Simulation summary

- CrNbO4 [I-4m2]: DFT-HSE06 calculated band gap 2.0 eV [expt.: CrNbO4 (alloy, P42/mnm): band gap = 2.39 eV (UV-vis diffuse reflectance)]
- BaAgSF [P4/nmm]: GW (G₀W₀@r2SCAN) calculated band gap 2.8 eV
- Rb2Tl2GeO4 [P21/m]: r2SCAN+rVV10 shifted to the HSE06 gap refractive index n for 589 nm light polarised at 24° to the c axis 2.28, refractive index along the b axis at 589 nm 2.30, refractive index at 589 nm in a direction 16° from the a axis 2.45
- Fe3ZnAl4 intermetallic [P4/mmm]: DFT-r2SCAN partial DOS of Fe 3d states at E_F per eV and Fe atom 0.81, partial DOS of Zn 3d states at E_F per eV and Zn atom 0.015, partial DOS of Al 3p states at E_F per eV and Al atom 0.15
- Fe2BP3O12 [P63/m]: r2SCAN+U 2p orbital population per O atom (occupied states) 5.1, occupied O 2p band centre relative to the VBM -2.99 eV
- americium tantalum vanadium oxide Am2TaVO6 [P21/c]: r2SCAN+U maximum ρλ over the transport axes 80.5 ×10⁻¹⁶ Ω m², transport spin polarization P_t 100 %
- cesium barium plutonium oxide CsBaPuO4 [I4mm]: DFT-r2SCAN nearest-neighbour bond length d(Pu–O) 1.98 Å, nearest-neighbour bond length d(Ba–O) 2.80 Å, nearest-neighbour bond length d(Cs–O) 2.82 Å
- Nb4GaB2P [P-6m2]: DFT-r2SCAN principal EFG component V_zz at the Ga site -13.0 ×10²¹ V/m², EFG asymmetry (Ga) 0.00, Ga quadrupolar coupling magnitude 53.9 MHz, highest Ga NQR frequency 26.9 MHz, principal EFG component V_zz at the B site 0.05 ×10²¹ V/m², EFG asymmetry (B) 0.00